Calculated properties

DFT-HSE06 run on rhombohedral Na₂Cd₃F₈ (R3̄m, rhombohedral) finished: calculated direct gap Eg^dir = 5.71 eV
DFT-r2SCAN run on rock salt strontium polonide finished: calculated direct gap Eg^dir = 2.32 eV, calculated band gap including spin-orbit coupling = 1.24 eV
DFT-r2SCAN run on HfSiO4 (I41/amd) finished: calculated direct gap Eg^dir = 6.36 eV
DFT-HSE06 run on monoclinic CaMoN₃ (C2/m, monoclinic) finished: calculated direct gap Eg^dir = 1.76 eV
DFT-HSE06 run on orthorhombic Y₃SbO₇ (Cmcm, orthorhombic) finished: calculated direct gap Eg^dir = 5.13 eV, calculated band gap including spin-orbit coupling = 4.86 eV
DFT-HSE06 run on orthorhombic RbY(SeO₃)₂ (Pnma, orthorhombic) finished: calculated direct gap Eg^dir = 5.77 eV, calculated band gap including spin-orbit coupling = 5.74 eV
DFT-HSE06 run on Hf3SnO8 (P1) finished: calculated direct gap Eg^dir = 5.37 eV, calculated band gap including spin-orbit coupling = 5.34 eV
DFT-HSE06 run on monoclinic Ba₃Sn₂P₄ (P2₁/c, monoclinic) finished: calculated direct gap Eg^dir = 1.43 eV, calculated band gap including spin-orbit coupling = 1.34 eV
DFT-HSE06 run on α-gallium oxyhydroxide (Pnma, orthorhombic) finished: calculated direct gap Eg^dir = 5.56 eV, calculated band gap including spin-orbit coupling = 5.56 eV; vs measured: GaO(OH) (Pnma): band gap 4.9 eV (nanostructure, UV-vis absorption), band gap 5.27 eV (film)
DFT-HSE06 run on zinc silicate phase IV finished: calculated direct gap Eg^dir = 4.65 eV; vs measured: Zn2SiO4 (willemite, R-3): band gap 5.4 eV
DFT-HSE06 run on tetragonal TlInTe2 (I4/mcm) finished: calculated direct gap Eg^dir = 1.21 eV, calculated band gap including spin-orbit coupling = 0.98 eV; vs measured: band gap 0.86 eV (indirect)
DFT-HSE06 run on orthorhombic Ti₃SnO₈ (Cmmm, orthorhombic) finished: calculated direct gap Eg^dir = 3.36 eV, calculated band gap including spin-orbit coupling = 3.36 eV
DFT-HSE06 run on monoclinic GaAl₂N₃ (Cm, monoclinic) finished: calculated direct gap Eg^dir = 4.72 eV, calculated band gap including spin-orbit coupling = 4.72 eV; vs measured: GaAl2N3 (alloy, P63mc): band gap 4.87 eV (film, optical transmittance and reflectance)
DFT-r2SCAN run on gamma-tantalum oxynitride finished: calculated direct gap Eg^dir = 2.86 eV; vs measured: smallest direct gap 2.59 eV (powder, optical)
DFT-HSE06 run on monoclinic zinc tungstate finished: calculated direct gap Eg^dir = 4.44 eV, calculated band gap including spin-orbit coupling = 4.41 eV
DFT-HSE06 run on trigonal lead metaantimonate (P3̄1m, trigonal) finished: calculated direct gap Eg^dir = 3.75 eV, calculated band gap including spin-orbit coupling = 3.21 eV; vs measured: band gap 3.54 eV (powder, UV-vis diffuse reflectance)
DFT-HSE06 run on rhombohedral GaGeSe (R3̄m, rhombohedral) finished: calculated direct gap Eg^dir = 1.03 eV, calculated band gap including spin-orbit coupling = 0.98 eV
DFT-HSE06 run on monoclinic Ba₂Cu₂O₃ (C2/m, monoclinic) finished: calculated direct gap Eg^dir = 3.63 eV
DFT-HSE06 run on orthorhombic Ba2SiO4 (Pnma) finished: calculated direct gap Eg^dir = 6.42 eV, calculated band gap including spin-orbit coupling = 6.42 eV